When MgO [Ibam, no. 72] is calculated with r²SCAN shifted to the HSE06 gap, the long-wavelength refractive index is 1.63, the optical permittivity ε_opt is 2.65, the index of refraction at 589 nm is 1.65, the optical birefringence (λ → ∞) is 0.020, the birefringence at 589 nm is 0.021 and the Abbe number is 47. Experiment gives MgO (Fm-3m) a refractive index of 1.7 (infrared material). Experiment gives MgO (rocksalt, Fm-3m) an electronic permittivity of 2.95 (single crystal, 295 K, infrared reflectance). We ran r²SCAN+rVV10 shifted to the HSE06 gap on ordered Rb0.5Li1.5Te [C2/m, no. 12] and found that its long-wavelength refractive index is 2.13, its optical permittivity ε_opt is 4.55, its index of refraction at 589 nm is 2.26, its optical birefringence (λ → ∞) is 0.014, its birefringence at 589 nm is 0.021 and its Abbe number is 12. When RhGeSe [P21, no. 4] is calculated with r²SCAN shifted to the HSE06 gap, the long-wavelength refractive index is 4.59, the optical permittivity ε_opt is 21.1, the index of refraction at 589 nm is 4.83, the optical birefringence (λ → ∞) is 0.211, the birefringence at 589 nm is 0.780 and the direct-transition absorption onset at α = 1 × 10⁴ cm⁻¹ is 1.00 eV. When Cs2EuF5 [C2/m, no. 12] is calculated with r²SCAN shifted to the HSE06 gap, the long-wavelength refractive index is 1.45, the optical permittivity ε_opt is 2.10, the index of refraction at 589 nm is 1.45, the optical birefringence (λ → ∞) is 0.011, the birefringence at 589 nm is 0.011 and the Abbe number is 100. We ran r²SCAN shifted to the HSE06 gap on Ba4YNp3O12 [C2/m, no. 12] and found that its long-wavelength refractive index is 2.04, its optical permittivity ε_opt is 4.17, its index of refraction at 589 nm is 2.14, its optical birefringence (λ → ∞) is 0.057, its birefringence at 589 nm is 0.158 and its direct-transition absorption onset at α = 1 × 10⁴ cm⁻¹ is 2.48 eV. When Mg2CoTa2O8 [C2/c] is calculated with r²SCAN+U shifted to the HSE06 gap, the long-wavelength refractive index is 1.99, the optical permittivity ε_opt is 3.97, the index of refraction at 589 nm is 2.03, the optical birefringence (λ → ∞) is 0.043, the birefringence at 589 nm is 0.045 and the Abbe number is 36. We ran r²SCAN+rVV10 shifted to the HSE06 gap on Li2Sr2UTe5 [C2/m, no. 12] and found that its long-wavelength refractive index is 2.58, its optical permittivity ε_opt is 6.68, its index of refraction at 589 nm is 3.17, its optical birefringence (λ → ∞) is 0.253, its birefringence at 589 nm is 0.832 and its direct-transition absorption onset at α = 1 × 10⁴ cm⁻¹ is 1.96 eV. We ran r²SCAN shifted to the HSE06 gap on Rb2Ni2CoS4 [Fmmm, no. 69] and found that its long-wavelength refractive index is 2.37, its optical permittivity ε_opt is 5.63, its index of refraction at 589 nm is 2.61, its optical birefringence (λ → ∞) is 0.233, its birefringence at 589 nm is 0.335 and its direct-transition absorption onset at α = 1 × 10⁴ cm⁻¹ is 2.43 eV. When Pr3Au3Sb4 [I-43d, no. 220] is calculated with r²SCAN+rVV10 shifted to the HSE06 gap (remark: 4f levels left out), the long-wavelength refractive index is 4.64, the optical permittivity ε_opt is 21.5, the index of refraction at 589 nm is 4.60, the direct-transition absorption onset at α = 1 × 10⁴ cm⁻¹ is 1.16 eV, the theoretical absorption onset relative to the band gap is 0.30 eV and the direct-transition absorption onset at α = 10 × 10⁴ cm⁻¹ is 1.55 eV. We ran r²SCAN+rVV10 shifted to the HSE06 gap on Tl3La2HoTe6 [C2/m, no. 12] and found that its long-wavelength refractive index is 2.93, its optical permittivity ε_opt is 8.56, its index of refraction at 589 nm is 3.37, its optical birefringence (λ → ∞) is 0.024, its birefringence at 589 nm is 0.010 and its direct-transition absorption onset at α = 1 × 10⁴ cm⁻¹ is 2.37 eV. We ran r²SCAN+rVV10 shifted to the HSE06 gap on K3MgIn3Br8 [R-3m, no. 166] and found that its long-wavelength refractive index is 1.88, its optical permittivity ε_opt is 3.52, its index of refraction at 589 nm is 1.95, its optical birefringence (λ → ∞) is 0.051, its birefringence at 589 nm is 0.059 and its Abbe number is 16. When RbTlUO4 [I4mm, no. 107] is calculated with r²SCAN shifted to the HSE06 gap, the long-wavelength refractive index is 1.99, the optical permittivity ε_opt is 3.97, the index of refraction at 589 nm is 2.04, the optical birefringence (λ → ∞) is 0.033, the birefringence at 589 nm is 0.020 and the Abbe number is 26. We ran r²SCAN shifted to the HSE06 gap on CsSr4(BO3)3 [Ama2, no. 40] and found that its long-wavelength refractive index is 1.73, its optical permittivity ε_opt is 2.99, its index of refraction at 589 nm is 1.75, its optical birefringence (λ → ∞) is 0.021, its birefringence at 589 nm is 0.022 and its Abbe number is 61. When MgS [Pmmn] is calculated with r²SCAN shifted to the HSE06 gap, the long-wavelength refractive index is 1.92, the optical permittivity ε_opt is 3.68, the index of refraction at 589 nm is 1.97, the optical birefringence (λ → ∞) is 0.041, the birefringence at 589 nm is 0.046 and the Abbe number is 24. As measured, MgS (Fm-3m) has a refractive index of 2.271 (at 589 nm, 298 K). As measured, MgS (rock salt, Fm-3m) has an electronic permittivity of 5.1. When TaRhS4 [Pmn21, no. 31] is calculated with r²SCAN+rVV10 shifted to the HSE06 gap, the long-wavelength refractive index is 3.47, the optical permittivity ε_opt is 12.0, the index of refraction at 589 nm is 3.51, the optical birefringence (λ → ∞) is 0.960, the birefringence at 589 nm is 0.870 and the direct-transition absorption onset at α = 1 × 10⁴ cm⁻¹ is 1.06 eV. When BaRhAsO6 [P312, no. 149] is calculated with r²SCAN shifted to the HSE06 gap, the long-wavelength refractive index is 2.29, the optical permittivity ε_opt is 5.23, the index of refraction at 589 nm is 2.35, the optical birefringence (λ → ∞) is 0.270, the birefringence at 589 nm is 1.090 and the direct-transition absorption onset at α = 1 × 10⁴ cm⁻¹ is 1.88 eV. When FrLuSe2 [R-3m, no. 166] is calculated with r²SCAN+rVV10 shifted to the HSE06 gap, the long-wavelength refractive index is 2.35, the optical permittivity ε_opt is 5.52, the index of refraction at 589 nm is 2.50, the optical birefringence (λ → ∞) is 0.036, the birefringence at 589 nm is 0.039 and the direct-transition absorption onset at α = 1 × 10⁴ cm⁻¹ is 2.92 eV. We ran r²SCAN shifted to the HSE06 gap on KAsClF3 [P-1, no. 2] and found that its long-wavelength refractive index is 1.65, its optical permittivity ε_opt is 2.73, its index of refraction at 589 nm is 1.68, its optical birefringence (λ → ∞) is 0.143, its birefringence at 589 nm is 0.161 and its Abbe number is 34. When C20H14Cl2N2 [P-1, no. 2] is calculated with r²SCAN+rVV10 shifted to the HSE06 gap, the long-wavelength refractive index is 1.83, the optical permittivity ε_opt is 3.34, the index of refraction at 589 nm is 1.88, the optical birefringence (λ → ∞) is 0.154, the birefringence at 589 nm is 0.179 and the Abbe number is 20. We ran r²SCAN+U shifted to the HSE06 gap on Ca2MnNbO6 [P21/m, no. 11] and found that its long-wavelength refractive index is 2.17, its optical permittivity ε_opt is 4.70, its index of refraction at 589 nm is 2.27, its optical birefringence (λ → ∞) is 0.107, its birefringence at 589 nm is 0.178 and its direct-transition absorption onset at α = 1 × 10⁴ cm⁻¹ is 2.70 eV. When Sr2InSbTe5 [Cmc21] is calculated with r²SCAN+rVV10 shifted to the HSE06 gap, the long-wavelength refractive index is 3.33, the optical permittivity ε_opt is 11.1, the index of refraction at 589 nm is 5.01, the optical birefringence (λ → ∞) is 0.402, the birefringence at 589 nm is 2.561 and the direct-transition absorption onset at α = 1 × 10⁴ cm⁻¹ is 1.71 eV. When C6H8Cl4N4Pt [C2/c, no. 15] is calculated with r²SCAN+rVV10 shifted to the HSE06 gap, the long-wavelength refractive index is 1.87, the optical permittivity ε_opt is 3.48, the index of refraction at 589 nm is 1.92, the optical birefringence (λ → ∞) is 0.115, the birefringence at 589 nm is 0.139 and the Abbe number is 20. When Sr3Cr2TiO9 [C2] is calculated with r²SCAN+U shifted to the HSE06 gap, the long-wavelength refractive index is 2.43, the optical permittivity ε_opt is 5.90, the index of refraction at 589 nm is 2.75, the optical birefringence (λ → ∞) is 0.295, the birefringence at 589 nm is 0.671 and the direct-transition absorption onset at α = 1 × 10⁴ cm⁻¹ is 2.53 eV. When ordered Hg0.5Zn0.5O [Pna21, no. 33] is calculated with r²SCAN shifted to the HSE06 gap, the long-wavelength refractive index is 2.05, the optical permittivity ε_opt is 4.20, the index of refraction at 589 nm is 2.14, the optical birefringence (λ → ∞) is 0.316, the birefringence at 589 nm is 0.363 and the Abbe number is 12. We ran r²SCAN+U shifted to the HSE06 gap on Ca3V2Si4O14 [C2/c, no. 15] and found that its long-wavelength refractive index is 1.74, its optical permittivity ε_opt is 3.03, its index of refraction at 589 nm is 1.76, its optical birefringence (λ → ∞) is 0.056, its birefringence at 589 nm is 0.064 and its Abbe number is 48. When TlYZnSe3 [Cmcm, no. 63] is calculated with r²SCAN+rVV10 shifted to the HSE06 gap, the long-wavelength refractive index is 2.66, the optical permittivity ε_opt is 7.06, the index of refraction at 589 nm is 2.88, the optical birefringence (λ → ∞) is 0.044, the birefringence at 589 nm is 0.050 and the Abbe number is 9.0. When LiNdGeO4 [Pbcn, no. 60] is calculated with r²SCAN shifted to the HSE06 gap, the long-wavelength refractive index is 1.86, the optical permittivity ε_opt is 3.47, the index of refraction at 589 nm is 1.89, the optical birefringence (λ → ∞) is 0.009, the birefringence at 589 nm is 0.009 and the Abbe number is 51. We ran r²SCAN+rVV10 shifted to the HSE06 gap on C16H22O14P4Pr2 [P-1, no. 2] and found that its long-wavelength refractive index is 1.73, its optical permittivity ε_opt is 2.99, its index of refraction at 589 nm is 1.76, its optical birefringence (λ → ∞) is 0.194, its birefringence at 589 nm is 0.221 and its Abbe number is 33. We ran r²SCAN shifted to the HSE06 gap on Li3LaBi2S6 [C2/m] and found that its long-wavelength refractive index is 2.76, its optical permittivity ε_opt is 7.64, its index of refraction at 589 nm is 3.02, its optical birefringence (λ → ∞) is 0.131, its birefringence at 589 nm is 0.175 and its Abbe number is 8.5. We ran r²SCAN+U+rVV10 shifted to the HSE06 gap on CsNaFe2I8 [P-3] and found that its long-wavelength refractive index is 2.09, its optical permittivity ε_opt is 4.39, its index of refraction at 589 nm is 2.37, its optical birefringence (λ → ∞) is 0.013, its birefringence at 589 nm is 0.014 and its direct-transition absorption onset at α = 1 × 10⁴ cm⁻¹ is 2.42 eV. When Tl2PbBeCl6 [R3, no. 146] is calculated with r²SCAN+rVV10 shifted to the HSE06 gap, the long-wavelength refractive index is 1.88, the optical permittivity ε_opt is 3.55, the index of refraction at 589 nm is 1.93, the optical birefringence (λ → ∞) is 0.057, the birefringence at 589 nm is 0.061 and the Abbe number is 25. When AlCr5Se8 [F-43m, no. 216] is calculated with r²SCAN shifted to the HSE06 gap, the long-wavelength refractive index is 3.48, the optical permittivity ε_opt is 12.1, the index of refraction at 589 nm is 2.62, the direct-transition absorption onset at α = 1 × 10⁴ cm⁻¹ is 1.27 eV, the theoretical absorption onset relative to the band gap is 0.41 eV and the direct-transition absorption onset at α = 10 × 10⁴ cm⁻¹ is 1.30 eV.